According to PBE+D3(BJ), hexagonal TaSe2 (tantalum(IV) selenide) (P63/mmc, hexagonal) has a volume of 21.5 Å³ per atom. When it is measured, the volume is 21.58 Å³/atom (diffraction). At the DFT-PBE level, a sheet of W2Se3S (+0.5% biaxial strain in its plane) (remark: doubtful) shows an ionization potential of 5.39 eV. At the DFT (LDA) level, monoclinic ordered InBr0.5I0.5 (Cm, monoclinic) shows a shortest distance from Br to its first shell of neighbours of 2.981 Å and a longest distance from Br to its first shell of neighbours of 3.255 Å. According to HSE06@PBE, high tridymite (silicon dioxide) ([0001]–[1-100] shear strain: +0.75%) has a calculated band gap of 7.13 eV. Experimentally, unstrained SiO2 (amorphous, fused silica) has a band gap of 9.0 eV (298 K). At the PET-OMat-S (machine-learned potential) level, Ag3Cu3Sn2 (Pmm2) shows a bulk modulus of 85 GPa. According to DFT-PBE, hexagonal LiPd (P-6m2, hexagonal) has a density of 6.683 g/cm³, a mean distance to the nearest neighbour of 2.632 Å, a lattice constant a of 2.797 Å, a lattice constant c of 4.158 Å and a mean distance from the Pd site to its 12 nearest neighbours of 2.715 Å. When LiPd (P-6m2) is measured, a = 2.751, c = 4.227 Å (diffraction). According to DFT-PBE, SnCSi2O8 (Cmmm) has a mean electron mass of 0.33 electron masses. According to GFN1-xTB (tight binding), monoclinic Ge5Sn (P2/m, monoclinic) (biaxial ε_∥ = +1.2%, (001) plane) has an energy relative to the unstrained cell of 2.477 meV/atom and a mean in-plane stress, positive in tension of 1.329 GPa. According to PET-OMAD-S+D3(BJ) (machine-learned potential), CuAu-ordered In0.5Ga0.5Sb (biaxial ε_∥ = +2%, (001) plane) has an energy relative to the unstrained cell of 4.511 meV/atom and a mean in-plane stress, positive in tension of 1.119 GPa. At the DFT (r2SCAN) level, vacancy-ordered double perovskite K2PtBr6 (Fm-3m) (at 2 GPa) (remark: doubtful) shows a hole mass (harmonic mean over directions) of 0.937 m_e. At the DFT-PBE level, tetragonal TiCrN2 (P4/mmm, tetragonal) shows a density of states within about 0.2 eV of the Fermi level of 0.352 states/eV per atom, a mean Fermi velocity of 5.340 10⁵ m/s, a spin polarisation near the Fermi level of -7.64 % and a largest spin moment on one atom of 2.072 μB. According to DFT (r2SCAN), K4MgFe3F12 (Cmmm) has a net moment of 0.60 μB per atom. According to PBE+U, monoclinic CaMn2Al2O7 (C2/c, monoclinic) has a largest spin moment on one atom of 3.870 μB. According to DFT (r2SCAN), rhombohedral ordered K0.5Li0.5TaO3 (R32, rhombohedral) has a calculated band gap of 2.69 eV. At the DFT-PBEsol level, B1 titanium monocarbide shows a bulk modulus of 269 GPa. Experiment gives it a bulk modulus of 240 GPa. At the GW (G0W0 from PBE) level, rhombohedral NaHF2 (sodium hydrogen fluoride) (R-3m, rhombohedral) shows a calculated band gap of 11.43 eV. According to HSEsol, KHfPBr2 (P-6m2) has a calculated band gap of 1.05 eV. According to DFT (r2SCAN), a two-dimensional structure of PbSe (lead(II) selenide) (biaxial strain ε_∥ = -1.2%) has an electron affinity of 2.84 eV. At the SevenNet-l3i5 (machine-learned potential) level, monoclinic La3Se4Br (C2/m, monoclinic) shows a volume of 32.5 Å³ per atom. At the PET-OMat-S (machine-learned potential) level, tetragonal Ba8Sb4OH2 (I4/mmm, tetragonal) (biaxial ε_∥ = -1.2%, (001) plane) shows an energy relative to the unstrained cell of 2.302 meV/atom and a mean in-plane stress, positive in tension of -0.871 GPa. According to DFT-PBE, a two-dimensional structure of ZrPtS2Se2 has a mean electron mass of 0.42 electron masses. According to DFT-PBE, monoclinic BaNiCu9P4 (C2/m, monoclinic) has a volume of 14.4 Å³ per atom. According to DFT-PBE, tetragonal TaNb2Ru3 (P4/mmm, tetragonal) (biaxial ε_∥ = -3.6%, (100) plane) has a volume of 15.7 Å³ per atom. According to DFT-PBEsol, hexagonal ScTaSbP (P-6m2, hexagonal) (uniaxial strain ∥ [0001]: +1.2%) has a volume of 19.6 Å³ per atom.